Simulation summary

* Mn₆VTi₂Hf₂Si (P-3m1): r2SCAN net magnetic moment 0.69 μB per atom
* SnHgPd (F-43m): r2SCAN calculated band gap 0.00 eV
* Re₂Mo₃C₄ (P6₃/mmc): r2SCAN formation energy -0.13 eV per atom
* Mn₃YO₅ (P6₃/mmc): r2SCAN largest atomic moment 3.93 μB, magnetisation 0.00 T
* AlZnCo₆ (P4/mmm): r2SCAN shear modulus 91 GPa, Young's modulus 235 GPa
* Al₂FeMn (I-4m2): r2SCAN largest atomic moment 3.10 μB, magnetisation 1.17 T, size of the spin polarisation at Fermi level 62 %, lead of parallel spins over the best other order 63 meV per magnetic atom [experiment: Al2FeMn (alloy, Pm-3m): saturation moment per atom = 0.44 μB (2 K, SQUID)]
* FeSrSi₂O₆ (P-1): r2SCAN+U density 3.62 g/cm³, energy above competing phases 29 meV/atom
* Co3RuRh2 (R32): r2SCAN calculated band gap 0.00 eV
* Sr2YSnN3 (P21/m): r2SCAN calculated least direct gap 1.34 eV
* Mo₃FeO₆ (R3), start: HSE06: DFT (HSE06) band gap of the HSE06 run from which G0W0 starts 1.69 eV
* Sn₂GeO₄ (Pbam): r2SCAN+rVV10 formation energy -1.56 eV per atom
* BaS₃ (barium trisulfide) (P-42₁m): HSEsol calculated band gap 2.37 eV [experiment: BaS3 (P-421m): band gap = 2.51 eV (nanostructure, diffuse reflectance)]
* Bi₄SnCr₂ (P-1): r2SCAN+rVV10 density 8.97 g/cm³, energy above competing phases 77 meV/atom, cohesive energy 2.94 eV/atom, states at Fermi level 0.21 per eV per atom
* La₃O₄F (P-1): r2SCAN net magnetic moment 0.00 μB per atom
* Tc₂O₃ (technetium sesquioxide) (R-3c), no spin: r2SCAN density 7.93 g/cm³, cohesive energy 5.54 eV/atom, states at Fermi level 0.71 per eV per atom
* MoFeBi₂O₇ (Cc), element: Fe: PBEsol+U+V (U and V by linear response) largest moment of an atom by PBEsol+U+V 3.91 μB
* Ni2Rh2O5 (Pba2): r2SCAN+U density 7.38 g/cm³, energy above competing phases 87 meV/atom
* Mg₂SiO₄ (magnesium orthosilicate) (P4₁22): r2SCAN calculated band gap 5.79 eV [experiment: Mg2SiO4 (forsterite, Pnma): band gap = 8.7 eV (300 K, normal-incidence specular reflectance)]
* In2Ge2Te5 (Imm2): r2SCAN+rVV10 density 5.75 g/cm³, energy above competing phases 108 meV/atom, cohesive energy 3.05 eV/atom
* NiH₆C₄O₆ (P2₁/c): r2SCAN+U+rVV10 volume 8.6 Å³ per atom [experiment: volume = 9.56 Å³/atom (298 K, diffraction)]
* Li2AgSiO4 (I-42m): HSE06 calculated band gap 1.50 eV
* BaSrAlRuO6 (F-43m), (110) surface: r2SCAN work function 4.91 eV
* AlW₃ (Pm-3n): HSE06 calculated band gap 0.00 eV
* YZr2Te3 (P-6m2): r2SCAN+rVV10 density 7.06 g/cm³, energy above competing phases 52 meV/atom, cohesive energy 5.18 eV/atom, states at Fermi level 0.19 per eV per atom
* Ti₂BC (111) (Cmcm): r2SCAN surface energy 2.22 J/m²
* MgGaNOF6 (Ima2): r2SCAN volume 13.4 Å³ per atom
* IrCoMnSi (F-43m): r2SCAN+rVV10 net magnetic moment 1.25 μB per atom
* CdAg₂At₄ (I-42m): HSE06 calculated band gap 1.79 eV
* Li6SrLa4V8O24 (P2), (001) surface: r2SCAN (remark: may be polar) surface energy 0.97 J/m²
* Be₂ZnS₃ (P2₁): r2SCAN+rVV10 net magnetic moment 0.00 μB per atom
* Mn₅Nb₄Li₆H₃₀ (Imm2): r2SCAN bulk modulus 97 GPa
* FeCuY₂O₅ (Pmn2₁): r2SCAN+U density 5.05 g/cm³, energy above competing phases 29 meV/atom